1. In2Ga3P3Te2Se (space group Pmm2): HISS harmonic average of the effective mass of holes over crystal directions 0.453 mₑ, alloy formation enthalpy from the Pmm2 parent compounds In2Ga3P3Se3 and In2Ga3P3Te3 8.753 meV/atom
2. tetragonal BCoLaN (space group No. 129): MACE-MPA-0 (machine-learned potential) bulk modulus 144 GPa
3. MoGeAs (space group P3212): r²SCAN average volume per atom 16 Å^3/atom
4. cubic Ru (ruthenium) (space group No. 225): GGA-PBEsol bulk modulus 344 GPa [lab value: Ru (P63/mmc): bulk modulus 314 GPa (single crystal, 295 K)]